Simulation summary

| compound | space group | system | method | V/N [Å³ per atom] | experimental value |
|---|---|---|---|---|---|
| In2HfN3 | P-3m1 | - | r²SCAN+SOC | 12.6 | - |
| In3NPSb | P3m1 | - | DFT (r2SCAN) | 24.9 | - |
| Hf2SnPtSe8 | P2/m | - | r²SCAN+D3(BJ) | 24.8 | - |
| lead chloride PbCl4 | I-42m | pressure: 1.5 GPa | sX-LDA | 25.8 | PbCl4 (C2/c) at ambient pressure: volume 30.40 Å³/atom (150 K, diffraction) |
| Zn7MgS7Se | P3m1 | - | DFT-PBEsol | 20.0 | - |
| MgCdSTe | Pmm2 | - | hybrid DFT (HSE06) | 28.9 | - |
| lanthanum zinc mercury silicide La2Zn3Hg3Si2 | C2 | - | r²SCAN+SOC | 20.9 | - |
| W-Ni compound WNi2 | P6/mmm | - | DFT (LDA) | 11.7 | - |
| TlInPbBr2I2 | Cm | - | PET-MAD-S 1.6 (machine-learned potential) | 39.2 | - |
| CuAu-ordered GaAlAs2 | P-4m2 | at 2 GPa | PET-MAD-S 1.6 (machine-learned potential) | 22.2 | - |
| PbHfO3 | R3c | - | DFT (r2SCAN) | 14.2 | PbHfO3 (Pbam): volume 14.10 Å³/atom (100 K, diffraction) |
| Au-In compound AuIn2 | Fm-3m | -1.6% [111] uniaxial strain | PBEsol+SOC | 23.0 | unstrained AuIn2 (Fm-3m): volume 22.91 Å³/atom (diffraction) |
| CuGaAl | P4/nmm | - | optB86b-vdW | 16.0 | - |
| Sr2PdPtAg2Ge4 | C222 | - | DFT (r2SCAN) | 20.6 | - |
| RhTeS2 | C2/m | biaxially strained by +0.8% in the (001) plane | DFT-PBEsol | 20.9 | - |
| Ti-Zr compound TiZr4 | I4/m | - | HSEsol | 21.5 | - |
| Cd-Pd-Cu compound CdPd2Cu | Fm-3m | - | DFT-PBEsol | 14.8 | - |
| Na2Cu2SnTe4 | C2/m | - | BEEF-vdW | 27.9 | - |
| cristobalite-type GeO2 | P41212 | biaxially strained by -0.5% in the (100) plane | rev-vdW-DF2 | 14.5 | unstrained GeO2 (P42/mnm): volume 9.20 Å³/atom (diffraction) |
| Mg2GeTe4 | I-42m | - | DFT (r2SCAN) | 35.3 | - |
| tungsten tantalum vanadium carbide WTa2V3C3 | P3m1 | - | optPBE-vdW | 12.3 | - |
| full-Heusler AlRu2Ti | - | - | r²SCAN+SOC | 13.9 | - |
| Ga4Te3Se | P3m1 | at 4.5 GPa | rVV10 | 26.9 | - |
| NiCN2 | R-3m | - | DFT (r2SCAN) | 9.8 | NiCN2 (P63/mmc): volume 9.98 Å³/atom (293 K, diffraction) |
| PbSb2O6 | C2/m | - | vdW-DF2 | 16.5 | PbSb2O6 (P-31m): volume 14.49 Å³/atom (diffraction) |
| Nb-Au-Al compound NbAuAl2 | P4/mmm | biaxially strained by -1% in the (100) plane | hybrid DFT (HSE06) | 15.9 | - |
| L12 FeNi3 | - | -1% [110] uniaxial strain | SevenNet-0 (machine-learned potential) | 11.0 | unstrained FeNi3 (Pm-3m): volume 11.14 Å³/atom (diffraction) |
| Ti-Mo-Cu compound Ti2MoCu | Fm-3m | - | DFT (LDA) | 14.1 | - |
| CrB-type ScSi | - | - | DFT (r2SCAN) | 18.1 | - |
| gamma-Mg2GeO4 | - | -3% [001] uniaxial strain | PET-OMAD-S (machine-learned potential) | 10.0 | unstrained Mg2GeO4 (Fd-3m): volume 10.01 Å³/atom (diffraction) |
| rubidium sodium copper sulfide RbNa2CuS2 | I4/mmm | - | hybrid DFT (HSE06) | 27.4 | - |
| theta-Al2O3 | C2/m | +1% biaxial strain in the (001) plane | DFT (LDA) | 9.4 | unstrained Al2O3 (C2/m): volume 9.37 Å³/atom (diffraction) |